compound	symmetry	functional	atomic volume [Å^3/atom]	expt.
rhombohedral Al₂MgAs₂	#166	r2SCAN	21.4	-
triclinic Cs₄S₇	#1	r2SCAN+rVV10	33.7	-
LiDyO2	Pnma	r2SCAN	12.4	LiDyO2 (P21/c): volume = 13.18 Å³/atom (diffraction)
Cs3GaSe3	P21/c	r2SCAN+rVV10	37.0	-
tetragonal PtRhTh	#139	r2SCAN	20.5	-
monoclinic Pd₁₃Zr₇	#12	BEEF-vdW	17.9	-
tetragonal Pa₂C₂BrCl	#99	BEEF-vdW	22.1	-
alpha-platinum dioxide	#164	r2SCAN+rVV10	11.3	-
monoclinic zirconium triselenide	#11	r2SCAN+D4	24.4	volume = 23.89 Å³/atom (diffraction)
rhombohedral CuBi₂TlS₄	#160	r2SCAN	24.6	-
RbPd5Pb3	P4/mmm	r2SCAN	23.5	-
tetragonal Rh₄LaB₄	#86	r2SCAN	12.8	-
tetragonal GaZn₂LiO₄	#121	r2SCAN	11.3	-
NiZnP	Pnma	r2SCAN	12.9	-
tetragonal Ni₂TiMg₂	#107	PBEsol	15.3	-
trigonal Cs₃As₂Cl₉	#164	r2SCAN+rVV10	29.5	-